Computed values

orthorhombic Nb3W6Ta2Mo intermetallic (Immm) (at 1.5 GPa) was studied in DFT-r2SCAN, where its cell volume per atom equals 16.5 Å³ per atom. rhombohedral IrNiSi4 (iridium nickel silicide) (R-3m) (+0.8% uniaxial strain along [0001]) was studied in DFT (LDA), where its cell volume per atom equals 14.0 Å³ per atom. NbIr8 (I4/mmm) was studied in GFN1-xTB (tight binding), where its cell volume per atom equals 15.1 Å³ per atom. Experiment gives unstrained Al2SiO5 (P-1) a volume of 9.19 Å³/atom (diffraction). Within DFT-r2SCAN, kyanite (Al2SiO5) (P-1) (+3% uniaxial strain along [010]) is found to have a cell volume per atom of 9.3 Å³ per atom. Within DFT-PBEsol, orthorhombic ordered Hg0.5Zn0.5Se (Ima2) is found to have a cell volume per atom of 25.6 Å³ per atom. Within PET-OMat-S (machine-learned potential), tetragonal Sc3CoZn2 intermetallic (P4/mmm) is found to have a cell volume per atom of 17.6 Å³ per atom. orthorhombic VNiSi (vanadium nickel silicide) (Pnma) (-1.2% uniaxial strain along [001]) was studied in DFT-r2SCAN, where its cell volume per atom equals 11.9 Å³ per atom. monoclinic Sr2Pt6Sn intermetallic (C2/m) was studied in PET-OMat-S (machine-learned potential), where its cell volume per atom equals 20.5 Å³ per atom. orthorhombic InAu2Bi intermetallic (Pmma) was studied in DFT-r2SCAN, where its cell volume per atom equals 24.3 Å³ per atom. monoclinic ordered Ba0.5Sr0.5Sn2 (P2/m) was studied in DFT-r2SCAN, where its cell volume per atom equals 34.5 Å³ per atom. Within DFT-PBEsol, orthorhombic Ca4NiCo3 intermetallic (Pmm2) is found to have a cell volume per atom of 21.2 Å³ per atom. AuSb3O6 (P2/m) was studied in SevenNet-l3i5+D3(BJ) (machine-learned potential), where its cell volume per atom equals 15.1 Å³ per atom. SrCaIrRh3 (R3m) (+1% biaxial strain in the (11-20) plane) was studied in DFT-PBEsol, where its cell volume per atom equals 18.2 Å³ per atom. orthorhombic NbPdSi (niobium palladium silicide) (Pnma) (+2% biaxial strain in the (001) plane) was studied in DFT-PBEsol, where its cell volume per atom equals 15.2 Å³ per atom. Within HSEsol, trigonal Ga2Al4N3P3 (P3m1) is found to have a cell volume per atom of 14.9 Å³ per atom. Experiment gives unstrained MoAs2 (C2) a volume of 16.77 Å³/atom (diffraction). MoAs2 (Cmc21) (-1% biaxial strain in the (001) plane) was studied in DFT-PBEsol, where its cell volume per atom equals 16.5 Å³ per atom.